{"compound": "Hf2P", "space_group": "P-62m", "system": "-1.5% biaxial strain in the (0001) plane", "method": "MACE-MPA-0 (machine-learned potential)", "atomic volume [Å3/atom]": 17.6}
{"compound": "trigonal C1 Mo2 N2 Nb1", "space_group": "P3m1", "method": "DFT (r2SCAN)", "atomic volume [Å3/atom]": 10.5}
{"compound": "tetragonal B3 P4 Sb1", "space_group": "P-4m2", "method": "GFN1-xTB (tight binding)", "atomic volume [Å3/atom]": 14.4}
{"compound": "cooperite (PtS)", "system": "+0.75% biaxial strain in the (001) plane", "method": "DFT-PBE", "atomic volume [Å3/atom]": 19.2, "expt.": "unstrained PtS (P42/mmc): volume = 18.36 Å³/atom (diffraction)"}
{"compound": "trigonal ordered WS0.5Se1.5", "space_group": "P3m1", "system": "+1.5% biaxial strain in the (0001) plane", "method": "PBE+D3(BJ)", "atomic volume [Å3/atom]": 19.7}
{"compound": "B19 MoIr", "space_group": "Pmma", "method": "DFT-PBEsol", "atomic volume [Å3/atom]": 14.5, "expt.": "volume = 14.64 Å³/atom (diffraction)"}
{"compound": "rhombohedral Ca2 I1 P1", "space_group": "R-3m", "system": "-1.2% uniaxial strain along [11-20]", "method": "PBE+D3(BJ)", "atomic volume [Å3/atom]": 28.3, "expt.": "unstrained Ca2 I1 P1 (R-3m): volume = 29.75 Å³/atom (diffraction)"}
{"compound": "Sc2Ti2O7", "space_group": "C2/m", "method": "DFT-PBEsol", "atomic volume [Å3/atom]": 13.0}
{"compound": "w-BN", "space_group": "P63mc", "system": "+1.5% biaxial strain in the (10-10) plane", "method": "DFT-PBEsol", "atomic volume [Å3/atom]": 6.0, "expt.": "unstrained BN (F-43m): volume = 5.91 Å³/atom (diffraction)"}
{"compound": "cubic Nb1 S2", "space_group": "Pa-3", "system": "at 8 GPa", "method": "GFN1-xTB (tight binding)", "atomic volume [Å3/atom]": 15.7}
{"compound": "monoclinic ordered Sn0.5Ge0.5", "space_group": "Cm", "method": "GFN1-xTB (tight binding)", "atomic volume [Å3/atom]": 20.5}
{"compound": "cubic Ni1 Se1 Sn1", "space_group": "P213", "method": "PET-MAD-S 1.6 (machine-learned potential)", "atomic volume [Å3/atom]": 18.5}
{"compound": "tetragonal Cl6 Cs1 Rb1 Sn2", "space_group": "P4/mmm", "method": "DFT-PBE", "atomic volume [Å3/atom]": 35.9}
{"compound": "Hg2SeTe", "space_group": "P3m1", "method": "DFT (r2SCAN)", "atomic volume [Å3/atom]": 32.5}
{"compound": "Mn2AlB2 MAB phase", "method": "SevenNet-l3i5 (machine-learned potential)", "atomic volume [Å3/atom]": 9.1, "expt.": "volume = 9.35 Å³/atom (diffraction)"}
{"compound": "rhombohedral C2 Si1 Ti1", "space_group": "R3m", "system": "+0.8% uniaxial strain along [0001]", "method": "DFT-PBE", "atomic volume [Å3/atom]": 11.9}
{"compound": "CsCl-type MgSc", "system": "-1% uniaxial strain along [110]", "method": "DFT (r2SCAN)", "atomic volume [Å3/atom]": 23.2}
{"compound": "hexagonal As3 Ca5 H1", "space_group": "P63/mcm", "method": "MACE-MPA-0+D3(BJ) (machine-learned potential)", "atomic volume [Å3/atom]": 22.3}
{"compound": "tetragonal ordered Zr0.75Ti0.25N", "space_group": "P4/mmm", "system": "-0.75% biaxial strain in the (001) plane", "method": "DFT (LDA)", "atomic volume [Å3/atom]": 10.9}
{"compound": "B2 PtAl", "space_group": "Pm-3m", "method": "DFT-PBEsol", "atomic volume [Å3/atom]": 14.3}
{"compound": "rock-salt MgSe", "space_group": "Fm-3m", "method": "MACE-MPA-0 (machine-learned potential)", "atomic volume [Å3/atom]": 20.8}
{"compound": "W4S5Se3", "space_group": "Pm", "system": "Pm order with 46% unlike pairs", "method": "GFN1-xTB (tight binding)", "atomic volume [Å3/atom]": 17.7}
{"compound": "monoclinic ordered Sn0.5Si0.5O2", "space_group": "P21/c", "system": "+1.2% biaxial strain in the (001) plane", "method": "DFT (r2SCAN)", "atomic volume [Å3/atom]": 10.0}
{"compound": "Cs2ScTlCl6", "space_group": "Fm-3m", "system": "+1.6% biaxial strain in the (001) plane", "method": "DFT-PBEsol", "atomic volume [Å3/atom]": 33.6}
{"compound": "monoclinic Cr2 Fe1 K1 O8", "space_group": "C2/m", "system": "+2% biaxial strain in the (001) plane", "method": "DFT-PBE", "atomic volume [Å3/atom]": 16.5}
{"compound": "rhombohedral Hg1 Se3 Te2 Zn4", "space_group": "R3m", "method": "DFT-PBEsol", "atomic volume [Å3/atom]": 25.7}
{"compound": "Sn3GePb2", "space_group": "Imm2", "method": "DFT-PBE", "atomic volume [Å3/atom]": 36.8}
{"compound": "rhombohedral Cl1 Co2 P1", "space_group": "R3m", "method": "DFT (LDA)", "remark": "doubtful: it relaxed to a cell whose proportions differ from the given one's by over 8%", "atomic volume [Å3/atom]": 15.0}
{"compound": "Cs3ScI6", "space_group": "Fm-3m", "method": "DFT-PBE", "atomic volume [Å3/atom]": 55.6}
{"compound": "Ni2CoIn3", "space_group": "Cmmm", "method": "PET-OMat-S (machine-learned potential)", "atomic volume [Å3/atom]": 17.5}
{"compound": "MgZn3SSe3", "space_group": "Pm", "method": "MACE-MPA-0 (machine-learned potential)", "atomic volume [Å3/atom]": 23.7}
{"compound": "monoclinic Ga1 Sb11", "space_group": "Cm", "method": "PET-MAD-S 1.6 (machine-learned potential)", "atomic volume [Å3/atom]": 30.2}